Simulation summary

formula; symmetry; case; method; volume per atom [Å³/atom]; experiment
tetragonal strontium lead phosphide SrPbP; No. 129; at a pressure of 4.5 GPa; DFT (PBEsol); 26.6; -
rhombohedral CB4Cl6O; No. 160; at a pressure of 3 GPa; r2SCAN+D3(BJ)-ATM; 18.1; CB4Cl6O (R3m) at ambient pressure: volume 22.69 Å³/atom (292 K, diffraction)
rhombohedral Pt-Rh compound PtRh; No. 166; -; vdW-DF-cx; 14.4; -
ZrNiCuSi2; I-4m2; +1.2% uniaxial strain along [100]; HISS; 13.8; -
orthorhombic Ba3SiO; No. 74; at a pressure of 1.5 GPa; DFT (PBEsol); 28.6; -
trigonal Al2BAs3; No. 156; (0001)-plane biaxial strain: +2%; r2SCAN meta-GGA; 20.5; -
cubic Ir-Pd-Cu-Ga compound IrPdCuGa; No. 216; at a pressure of 5 GPa; optPBE-vdW; 13.7; -
In3N2P; P3m1; +2% uniaxial strain along [11-20]; r2SCAN meta-GGA; 18.7; -
tetragonal Hf-Mg-Al compound HfMgAl2; No. 123; -; revTPSS; 17.8; -
zinc blende AlSb; -; -; AFQMC; 28.9; volume 28.86 Å³/atom (diffraction)
rhombohedral Ag-Cu compound Ag2Cu3; No. 166; -; LAK; 16.4; -
tetragonal magnesium beryllium zinc sulfide MgBe2ZnS4; No. 111; (001)-plane biaxial strain: +1%; r2SCAN meta-GGA; 17.8; -